First-principles data

When La₃NbO₇ in Cmcm, no. 63 (-2.4% uniaxial strain along [100]) is calculated with GGA-PBEsol (remark: doubtful), the electron band mass is 1.38 m0. We ran GGA-PBE on ZrGeSi2O8 in P2/m (-1% biaxial strain in the (100) plane) and found that its electron band mass is 0.71 m0. We ran r²SCAN on gamma-Si₃N₄ (+1.5% biaxial strain in the (001) plane) and found that its electron band mass is 0.38 m0. Measurements on Si3N4 (amorphous) find an electron mass of 0.5 m_e (film, approximate value). When SrPbHfTiO6 in Pmmm is calculated with LDA, the electron band mass is 0.66 m0. When ZrSiC₂ in P3m1, no. 156 (P3m1 order with 38% unlike pairs) is calculated with GGA-PBEsol, the electron band mass is 0.28 m0. When cubic perovskite RbZnF₃ in Pm3̄m, no. 221 is calculated with PW91, the electron band mass is 0.43 m0. We ran GGA-PBEsol on ordered Cd₀.₅Mg₀.₅CS₃ in R3̄, no. 148 (+1% biaxial strain in the (0001) plane) and found that its electron band mass is 0.50 m0. We ran GGA-PBEsol on ordered ZnS₀.₂₅Se₀.₅Te₀.₂₅ in Pm, no. 6 and found that its electron band mass is 0.11 m0. We ran GGA-PBEsol on Ca₄GeN₄ in P2₁/c, no. 14 and found that its electron band mass is 0.35 m0. When ordered Si₁.₅Ge₁.₅N₄ in Pm, no. 6 (-2.25% biaxial strain in the (001) plane) is calculated with GGA-PBEsol, the electron band mass is 0.39 m0. We ran GGA-PBEsol on Na₃Ba₃BiP₂ in P6̄, no. 174 (+3.6% shear strain between [0001] and [11-20]) and found that its electron band mass is 0.20 m0. We ran RPBE on Ba₂BiNbO₆ in Amm2, no. 38 (remark: doubtful) and found that its electron band mass is 3.96 m0. When RuO4 in C2/c (+1.5% biaxial strain in the (100) plane, other dimensions held) is calculated with LDA, the electron band mass is 2.67 m0. We ran GGA-PBEsol on Sc4InAl2GaN8 in P2/m (-1% uniaxial strain along [010]) and found that its electron band mass is 0.25 m0. We ran GGA-PBEsol on Ba₂ZrSnO₆ in P4/mmm, no. 123 (+1.2% biaxial strain in the (110) plane) and found that its electron band mass is 0.39 m0. When ordered Sn₀.₅Si₀.₅O₂ in P2₁, no. 4 (+1.2% uniaxial strain along [100]) is calculated with AM05, the electron band mass is 0.56 m0. We ran RPBE on Ba₂AlTaO₆ in P4/mmm, no. 123 (+1% biaxial strain in the (001) plane) (remark: doubtful) and found that its electron band mass is 0.44 m0. When Zn₂SnO₄ in Pbam, no. 55 is calculated with LAK, the electron band mass is 0.23 m0. Measurements on Zn2SnO4 (Fd-3m) find an electron mass of 0.23 m_e. We ran r2SCAN+D3(BJ) on BiTeCl in P6₃mc, no. 186 (+1.5% uniaxial strain along [0001]) and found that its electron band mass is 0.21 m0. When BiTeCl (P63mc) is measured, the electron mass is 0.191 m_e (doped, in the basal plane, Shubnikov-de Haas oscillations). We ran GGA-PBE on ordered Ba₀.₅Ca₀.₅HfO₃ in I4̄2m, no. 121 and found that its electron band mass is 0.95 m0. When ordered SrHf₀.₅Ti₀.₅O₃ in Pmm2, no. 25 (+2.25% uniaxial strain along [100], other dimensions held) is calculated with GGA-PBEsol, the electron band mass is 1.45 m0. When Hf₃SnO₈ in Pm3̄m, no. 221 is calculated with r2SCAN+rVV10, the electron band mass is 0.32 m0. When a sheet of As2Te3 is calculated with r²SCAN, the electron band mass is 0.14 m0. When SrPbZrTiO₆ in F4̄3m, no. 216 is calculated with SCAN (remark: doubtful), the electron band mass is 0.73 m0.